Calculated properties

Formula	Symmetry	Case	Theory	Remark	Average volume per atom [Å³/atom]	experiment
Ga10La2Ni	I4/mmm	-	DFT-r2SCAN	-	18.9	-
AlCo2GaHf2Ir2	P-4m2	-	MACE-MPA-0 (machine-learned potential)	-	14.9	-
CrN3NbTi	P3m1	biaxially strained by +1.5% in the (10-10) plane	SevenNet-0 (machine-learned potential)	-	10.0	-
HfS2Te4Zr2	Cm	biaxially strained by -2.4% in the (001) plane	rev-vdW-DF2	-	26.9	-
Al3NiPt	P3m1	-	rSCAN	-	14.7	-
TaW3Si8	C2/m	-	DFT-PBEsol	-	13.7	-
AgGaNiSc	P63mc	-	DFT-r2SCAN	-	16.3	-
trilithium vanadate	P2/c	-1% uniaxial deformation along [010]	DFT-HSE06	-	8.3	unstrained Li3VO4 (Pmn21): volume 10.65 Å³/atom (diffraction)
GaMn3	Pmm2	-	DFT-PBEsol	doubtful	11.6	-
Cl6OSTi	P-1	biaxially strained by -3% in the (001) plane	rev-vdW-DF2	-	23.4	-
F6PtTl2	P-3m1	-	DFT (LDA)	-	14.7	-
CFKO3Sr	P-6m2	biaxially strained by -2% in the (0001) plane	DFT-PBEsol	-	15.4	unstrained CFKO3Sr (P-6m2): volume 16.07 Å³/atom (293 K, diffraction)
AgZn2Zr	Fm-3m	-	DFT-r2SCAN	-	16.6	-
Au4Pt4Zr	I4/mmm	-	DFT-r2SCAN	-	16.7	-
Ag2CdGa2S8Zn3	P1	6 GPa	SevenNet-l3i5+D3(BJ) (machine-learned potential)	-	19.6	-
S6Se2Sn3Ti	C2	1.5 GPa	DFT (LDA)	-	21.6	-